Q: What does PBE give for cubic SrTiO3 (space group Pm-3m)?
A: The volume per atom is 12.3 Å³/atom.
Measurements on it find a volume of 11.91 Å³/atom (diffraction).

Task: estimate the PBEsol result for rock-salt TaC (space group Fm-3m).
Answer: volume per atom 10.9 Å³/atom
Measurements on TaC (Fm-3m) find a volume of 11.04 Å³/atom (diffraction).

Q: What does PBE give for NiPt3Ge2Si2 (space group Pm)?
A: The volume per atom is 15.4 Å³/atom.

Q: What does r2SCAN give for β-antimony tetroxide?
A: The volume per atom is 12.8 Å³/atom.
As measured, it has a volume of 12.66 Å³/atom (diffraction).